First-principles data

Q: What does TPSS give for ZrMoN2 (P-6m2, hexagonal)?
A: The calculated VBM–CBM gap is 0.00 eV.

Task: estimate the PBE+D3(BJ) result for NbW3S5Se3 (Pm) (+2.25% biaxial strain in the (001) plane).
Answer: total energy per atom referenced to zero strain 13.76 meV/atom and mean biaxial stress (tension positive) 5.269 GPa

Task: estimate the DFT (PBEsol) result for InAlNSb (P3m1).
Answer: min. optical phonon freq. at Γ (imag. as negative) 60.57 cm^-1

Q: What does GW (G0W0@PBE) give for GaAlSb2 (P3m1, trigonal)?
A: The calculated smallest valence-to-conduction band gap at the same k-point is 0.851 eV.

Task: estimate the PET-OMat-S+D3(BJ) (machine-learned potential) result for In4TeSe2S (P3m1, trigonal) (P3m1 configuration, 12% heteroatomic pairs).
Answer: ΔH_f -0.44 eV atom⁻¹

Task: estimate the DFT (PBE) result for LiTaO3 (Amm2, orthorhombic).
Answer: V/N 12.6 Å3/atom
As measured, LiTaO3 (R3c) has a volume of 10.56 Å³/atom (diffraction).

Q: What does DFT-LDA give for Ag6InSi (P4/mmm, tetragonal)?
A: The V/N is 16.6 Å3/atom.

Q: What does rev-vdW-DF2 give for orthorhombic GeS (Pnma) (+1.2% biaxial strain in the (100) plane) (remark: doubtful)?
A: The effective mass of electrons is 0.28 m_0.

Q: What does DFT-LDA give for NbMo (R-3m, rhombohedral)?
A: The V/N is 16.0 Å3/atom.

Task: estimate the PET-OMat-S (machine-learned potential) result for Cd3Hg2S4Se (R3m, rhombohedral) (remark: without LO-TO splitting).
Answer: highest optical phonon frequency at Γ 276 cm^-1

Task: estimate the revPBE result for MnZn (Pm-3m, cubic) (remark: not the ground state).
Answer: D(E) averaged from about 0.2 eV below to about 0.2 eV above E_F 0.723 states/eV per atom, mean magnitude of the group velocity on the Fermi surface 3.373 10⁵ m/s, degree of spin polarisation around E_F -38.00 % and largest single-site spin moment (m_max) 3.324 μB
Experiment gives Mn0.50Zn0.50 (alloy, β1, CsCl type, Pm-3m) an ordered moment of 3.4 μB (for Mn, canted, total Mn moment, neutron diffraction).

Q: What does DFT-LDA give for TiO2 (P3_221, trigonal)?
A: The energy difference ΔE with respect to the P3121 phase is 0.02 meV/atom.